Simulation summary

Compound	Space group	System	experiment	Method	Remark	Result
AgBaPS$_{4}$	I-4, #82	-	-	hybrid DFT (HSE06)	-	volume 30 Å3/atom
Ta$_{2}$HgO$_{6}$	P4$_{2}$/mnm, #136	+3% biaxial strain in (001), no Poisson relaxation	-	TM	-	elastic strain energy 25.17 meV atom⁻¹; average in-plane normal stress (+ tensile, − compressive) 10.16 GPa
Pt$_{2}$ZrSc$_{3}$	P4/mmm, #123	-	-	hybrid DFT (HSE06)	-	E$_{f}$ -0.9 eV per atom
SrZrO3	Pnma	+1% biaxial strain in the (100) plane	-	rigid-ion Morse (force field)	-	elastic strain energy 2.360 meV atom⁻¹; average in-plane normal stress (+ tensile, − compressive) 2.671 GPa
R-Nb2O5	C2/m	-2% biaxial strain in the (010) plane	-	DFT-PBEsol	-	harmonic average of the effective mass of holes over crystal directions 1.910 m_0; elastic strain energy 11.43 meV atom⁻¹; average in-plane normal stress (+ tensile, − compressive) -6.606 GPa
PdCu4	P42/m	-	-	r²SCAN+rVV10	-	near-Fermi-level density of states (DOS, window half-width ≈ 0.4 eV) 0.303 states/eV per atom
NiO2	Fm-3m	-	-	rVV10	-	volume 9 Å3/atom
Al$_{2}$PdIr$_{2}$MnTi$_{2}$	P-4m2, #115	-	-	DFT (LDA)	doubtful: it includes the strain energy of another functional's geometry	E$_{f}$ -0.9 eV per atom
Rn	Fm-3m	-	-	TASK	-	m$_{e}$* 0.39 m_0
Ga$_{2}$Cu$_{2}$ZrHf	P-6m2, #187	25% unlike-species pairs, P-6m2 ordering	-	hybrid DFT (HSE06)	doubtful: it includes the strain energy of another functional's geometry	energy measured from that of the P-6m2 ordering with an unlike-pair fraction of 50% -13.27 meV atom⁻¹
Pd$_{2}$CaGeSi	P4/nmm, #129	-	-	MACE-MPA-0 (machine-learned potential)	-	bulk modulus 92 GPa
Sn2BiSbTe5	P1	-	-	DFT-PBEsol	-	volume 33 Å3/atom
Ti4Ru2NiAl9	P4mm	+3% uniaxial strain along [001], other dimensions held	-	hybrid DFT (HSE06)	-	near-Fermi-level density of states (DOS, window half-width ≈ 0.4 eV) 0.498 states/eV per atom; elastic strain energy 7.946 meV atom⁻¹; uniaxial stress σ (positive in tension) 5.622 GPa
silver nickel lead oxide Ag2NiPbO4	No. 10	-	-	BEEF-vdW	not the ground state	near-Fermi-level density of states (DOS, window half-width ≈ 0.2 eV) 0.159 states/eV per atom; near-E$_{F}$ spin polarization 86.28 %; largest local magnetic moment (spin contribution) 1.499 Bohr magnetons
lanthanum monobismuthide	P4/mmm, #123	under 6 GPa	-	DFT-PBEsol	doubtful	mean Fermi speed 3.867 10⁵ m/s
CoCr$_{2}$	Fd-3m, #227	-	-	LAK	doubtful: a missing or small moment may come from starting with too little spin, or none	near-Fermi-level density of states (DOS, window half-width ≈ 0.2 eV) 0.856 states/eV per atom
GaCo$_{2}$Ir$_{2}$Fe$_{2}$Si	P-4m2, #115	-	-	DFT (LDA)	-	E$_{f}$ -0.3 eV per atom
LiYbCu2P2	P-3m1	-	-	r²SCAN+rVV10	-	E$_{f}$ -0.8 eV per atom
Zn$_{3}$Hg$_{2}$Cd$_{3}$S$_{8}$	P3m1, #156	-	-	Stillinger-Weber (force field)	without LO-TO splitting	highest Γ-point phonon frequency 445 cm-1
Sn2H2Cl4	P21/c	-	-	PET-OMat-S (machine-learned potential)	doubtful: it includes the strain energy of another functional's geometry	E$_{f}$ -0.6 eV per atom
Pd$_{9}$MnV$_{2}$	P4/mmm, #123	at the lattice parameters of Nb$_{2}$MnPd$_{9}$	-	r²SCAN+rVV10	-	near-Fermi-level density of states (DOS, window half-width ≈ 0.4 eV) 0.916 states/eV per atom; near-E$_{F}$ spin polarization 36.13 %; largest local magnetic moment (spin contribution) 4.356 Bohr magnetons
PbGaAlZnLa	P4mm, #99	-	-	DFT (r2SCAN)	-	near-Fermi-level density of states (DOS, window half-width ≈ 0.4 eV) 0.461 states/eV per atom
TaAg$_{3}$SSe$_{3}$	R3m, #160	biaxially strained by -1% in the (11-20) plane	-	DFT (r2SCAN)	-	harmonic average of the effective mass of holes over crystal directions 0.684 m_0; elastic strain energy 0.759 meV atom⁻¹; average in-plane normal stress (+ tensile, − compressive) -0.381 GPa
L10 FeNi	P4/mmm, #123	+3% strain along the [100] axis, no transverse cell relaxation	unstrained FeNi (alloy, Fm-3m): ordered moment 2.6 μB (for Fe, neutron diffuse scattering)	DFT-PBEsol	not the ground state	near-Fermi-level density of states (DOS, window half-width ≈ 0.4 eV) 1.290 states/eV per atom; largest local magnetic moment (spin contribution) 2.440 Bohr magnetons; elastic strain energy 9.573 meV atom⁻¹; uniaxial stress σ (positive in tension) 9.443 GPa
niobium(IV) oxide	Fmm2, #42	-	-	PBEsol+DMFT	-	largest paramagnetic-state d-shell local moment at long times 0.196 Bohr magnetons; largest instantaneous d-shell magnetic moment 1.477 Bohr magnetons; QP mass enhancement 1.170
CuCo$_{4}$Ti	F-43m, #216	-	-	SevenNet-l3i5 (machine-learned potential)	-	lowest ω$_{opt}$(Γ) (< 0 if imaginary) 37.67 cm-1
Sn$_{2}$HgCdCu$_{4}$Te$_{8}$	Amm2, #38	-	-	SCAN0	-	computed band gap E$_{g}$ 1.1 eV
Pd$_{2}$GdSi$_{2}$	I4/mmm, #139	uniaxial [001] strain of -3%	-	PBEsol+U	-	near-Fermi-level density of states (DOS, window half-width ≈ 0.2 eV) 0.450 states/eV per atom; near-E$_{F}$ spin polarization -6.36 %; largest local magnetic moment (spin contribution) 6.906 Bohr magnetons
MgSiN2	Cm	-	MgSiN2 (Pna21): smallest direct gap 6.35 eV (film, optical transmittance)	GW (G0W0 from HSE06)	-	computed E$_{g}$ (direct) 4.516 eV
C17H15NO4	P1	+2% biaxial strain in the (001) plane	-	PET-MAD-S 1.6+D3(BJ) (machine-learned potential)	-	elastic strain energy 0.203 meV atom⁻¹; average in-plane normal stress (+ tensile, − compressive) 0.165 GPa
In2Cu2Hf2Se5S	Pm	+3% uniaxial strain along [100]	-	DFT (r2SCAN)	-	volume 24 Å3/atom
PuS	Pm-3m	-	PuS (Fm-3m): volume 21.27 Å³/atom (diffraction)	DFT (r2SCAN)	-	volume 21 Å3/atom